Q: What does PBEsol give for C15 HfZn2 (Fd-3m)?
A: The average DOS within approximately ±0.2 eV of the Fermi level is 1.164 states/eV per atom, the G_VRH is 64.17 GPa, the Young's modulus (Voigt–Reuss–Hill average) is 164.5 GPa, the C11 is 210.5 GPa, the C12 is 83.27 GPa and the C44 is 64.54 GPa.

Q: What does MACE-MPA-0 (machine-learned potential) give for monoclinic indium digermanate?
A: The mean atomic volume is 13.5 A^3/atom.
In experiments on In2Ge2O7 (C2/m), the volume is 12.73 Å³/atom (300 K, diffraction).

Task: estimate the PBE result for Na2SeO (P31m).
Answer: average electron effective mass 0.42 mₑ

Q: What does MACE-MPA-0 (machine-learned potential) give for rock-salt indium monoarsenide (Fm-3m)?
A: The K_0 is 63 GPa.
Measurements on InAs (Fm-3m) find a bulk modulus of 40.6 GPa (rock-salt, high-pressure phase, extrapolated to zero pressure, EDXD).

Task: estimate the GW (G₀W₀@PBE) result for TlPbI3 (thallium lead triiodide) (Pm-3m) (at 6 GPa).
Answer: calculated min. direct gap 1.076 eV
Experimentally, TlPbI3 (Cmcm) at ambient pressure has a band gap of 2.23 eV (powder, 295 K, diffuse reflectance).

Task: estimate the rVV10 result for Al2B2N3As (Pmm2) (at 2 GPa).
Answer: mean atomic volume 13.5 A^3/atom

Task: estimate the PBE+U result for RbKMnF5 (C2/m).
Answer: unit-cell edge length a 13.38 Å, b lattice parameter 6.002 Å, unit-cell edge length c 7.626 Å and angle β between the conventional lattice vectors a and c 117.5 °

Q: What does LDA give for LaZrBr2 (R3m) (-0.5% biaxial strain in the (0001) plane)?
A: The mean atomic volume is 27.7 A^3/atom.